Simulation summary

| Compound | Space group | Case | experiment | Method | Remark | Result |
|---|---|---|---|---|---|---|
| thallium monoselenide (TlSe) | I4/mcm, tetragonal | - | a = 8.03, c = 7.014 Å, density = 8.15 g/cm³ (tetragonal) | LDA | - | lattice parameter a 7.821 Å; lattice constant c 6.888 Å; ρ<sub>calc</sub> 8.934 g/cm^3; nearest-neighbor distance averaged over all atoms 2.846 Å |
| ordered Cd<sub>2</sub>MnS<sub>1.5</sub>Se<sub>1.5</sub> | P3m1, trigonal | - | - | r2SCAN | doubtful | calculated VBM–CBM gap 0.69 eV |
| ordered Ge<sub>0.625</sub>Si<sub>0.375</sub> | P3m1, trigonal | - | - | r2SCAN | - | calculated VBM–CBM gap 0.58 eV |
| double perovskite LiLa<sub>2</sub>TaO<sub>6</sub> | - | - | - | PBE | doubtful | hole eff. mass (directional harmonic avg.) 2.215 m_0 |
| HfZr<sub>2</sub>CN<sub>2</sub> | C2/m, monoclinic | +1% biaxial strain in the (001) plane | - | r2SCAN | - | electronic DOS in a window of about ±0.4 eV centered on the Fermi energy 0.266 states/eV per atom |
| ordered Rb<sub>0.5</sub>Li<sub>0.5</sub>PbCl<sub>3</sub> | P4/mmm, tetragonal | at 3 GPa | - | PBE | - | lattice parameter a 5.432 Å; lattice constant c 11.04 Å; ρ<sub>calc</sub> 3.670 g/cm^3; nearest-neighbor distance averaged over all atoms 2.928 Å; average nearest-neighbor distance at the 12-coordinate Rb site 4.078 Å |
| FeNiTe<sub>2</sub> | P-3m1, trigonal | - | - | PBEsol | - | ΔE<sub>f</sub> -0.10 eV/atom |
| AlCl3 (aluminum trichloride) | C2/m | under 1 GPa | AlCl3 (C2/m) at ambient pressure: volume = 22.09 Å³/atom (diffraction) | MACE-MPA-0+D3(BJ) (machine-learned potential) | - | V/N 21.8 Å³ per atom |
| PbIrPAs | P3m1, trigonal | +2% biaxial strain in the (0001) plane | - | r2SCAN | - | (0001) out-of-plane strain -1.402 % |
| marcasite-type osmium diphosphide | - | +1.6% uniaxial strain along [010] | - | GW (G0W0 from PBE) | - | calculated E<sub>g</sub> (direct) 1.033 eV |
| Ti<sub>4</sub>WC<sub>5</sub> | R-3m, rhombohedral | - | - | PBEsol | - | ρ<sub>calc</sub> 7.256 g/cm^3; nearest-neighbor distance averaged over all atoms 2.146 Å; lattice parameter a 3.038 Å; lattice constant c 37.40 Å; average nearest-neighbor distance at the 6-coordinate Ti site 2.150 Å |
| BaSrNbO4 | I4mm | - | - | PBE | - | electronic DOS in a window of about ±0.2 eV centered on the Fermi energy 0.397 states/eV per atom |
| berlinite aluminium orthophosphate | - | - | - | HSE06@PBE | - | calculated E<sub>g</sub> (direct) 7.532 eV |
| Ti<sub>3</sub>Nb<sub>2</sub>VN<sub>6</sub> | Amm2, orthorhombic | -1.5% biaxial strain in the (001) plane | - | PBEsol | - | electronic DOS in a window of about ±0.4 eV centered on the Fermi energy 0.450 states/eV per atom |
| cubic perovskite potassium zinc trifluoride | - | - | highest zone-centre phonon = 440 cm⁻¹ (cubic perovskite, highest of three infrared-active f1u modes, infrared absorption) | PBEsol+D3(BJ) | without LO-TO splitting | top zone-centre optical mode 443 cm-1 |
| Co<sub>5</sub>PdGe<sub>2</sub>Si | Amm2, orthorhombic | - | - | PBEsol | - | ρ<sub>calc</sub> 8.834 g/cm^3; nearest-neighbor distance averaged over all atoms 2.293 Å; lattice parameter a 3.491 Å; b-axis length 10.48 Å; lattice constant c 5.902 Å; avg. 1NN shell distance (Co site) 2.500 Å |
| Cu<sub>6</sub>InSn | P4/mmm, tetragonal | -1% biaxial strain in the (001) plane | - | PET-OMAD-S (machine-learned potential) | - | V/N 13.6 Å³ per atom |
| SnSi<sub>2</sub>O<sub>6</sub> | C2, monoclinic | +1.2% biaxial strain in the (010) plane | - | PBE | - | longest Si bond length in the first coordination shell 1.652 Å; (010) out-of-plane strain -0.321 % |
| lanthanum orthoniobate (LaNbO<sub>4</sub>) | P-4m2, tetragonal | - | - | mBJ | doubtful | electron effective mass 0.95 m_0 |
| KBBF (KBe<sub>2</sub>BO<sub>3</sub>F<sub>2</sub>) | R32, rhombohedral | -0.75% biaxial strain in the (0001) plane | - | r2SCAN | - | hole eff. mass (directional harmonic avg.) 2.271 m_0 |
| Bi<sub>2</sub>Sb<sub>4</sub>Te<sub>9</sub> | - | atomically thin sheet, -2% biaxial strain in its plane | - | PBE | - | electron affinity χ 4.11 eV |
| V<sub>2</sub>CoNiSi<sub>8</sub> | R3m, rhombohedral | - | - | r2SCAN | - | electronic DOS in a window of about ±0.4 eV centered on the Fermi energy 0.410 states/eV per atom |
| ordered Sn<sub>0.25</sub>Si<sub>0.25</sub>Ge<sub>0.5</sub> | C2/m, monoclinic | -2% biaxial strain in the (001) plane | - | PET-OMat-S (machine-learned potential) | - | strain-induced change in total energy 7.233 meV atom⁻¹; mean in-plane stress σ<sub>∥</sub> (positive = tensile) -2.300 GPa |
| MnTiO<sub>2</sub>Br<sub>2</sub> | Pmm2, orthorhombic | +1% uniaxial strain along [100] | - | rev-vdW-DF2 | - | lattice parameter a 3.477 Å; b-axis length 3.777 Å; lattice constant c 8.560 Å; ρ<sub>calc</sub> 4.352 g/cm^3; nearest-neighbor distance averaged over all atoms 2.177 Å; shortest Br nearest-neighbour distance 2.509 Å |
| Mg2CdZn3O6 | Cm | - | - | r2SCAN | - | static dielectric constant ε<sub>0</sub> 8.1 |
| Ba<sub>2</sub>O<sub>3</sub> | I4<sub>1</sub>md, tetragonal | - | - | PBE | - | ρ<sub>calc</sub> 5.423 g/cm^3; nearest-neighbor distance averaged over all atoms 2.199 Å; lattice parameter a 5.470 Å; lattice constant c 13.21 Å; avg. 1NN shell distance (O site) 2.469 Å |
| W<sub>4</sub>FeNiB<sub>4</sub> | C2/m, monoclinic | - | - | WC | - | electronic DOS in a window of about ±0.2 eV centered on the Fermi energy 0.385 states/eV per atom |
| Pb2AsPS6 | C2/m | - | - | PET-MAD-S 1.6 (machine-learned potential) | - | ΔE<sub>f</sub> -0.14 eV/atom |
| VTiCN | P4/mmm, tetragonal | - | - | LDA | - | ΔE<sub>f</sub> -1.20 eV/atom |
| Ga4TeSe2S | P3m1 | - | - | PBE0 | - | calculated VBM–CBM gap 1.91 eV |
| ordered PbZr<sub>0.5</sub>Ti<sub>0.5</sub>O<sub>3</sub> | P4/mmm, tetragonal | on the lattice of Ba2ZrTiO6 | - | PBEsol | - | nearest-neighbor distance averaged over all atoms 2.159 Å; average nearest-neighbor distance at the 12-coordinate Pb site 2.887 Å |
| GeBiSbS4 | Cm | - | - | PET-OMat-S (machine-learned potential) | doubtful: it includes the strain energy of another functional's geometry | ΔE<sub>f</sub> -0.22 eV/atom |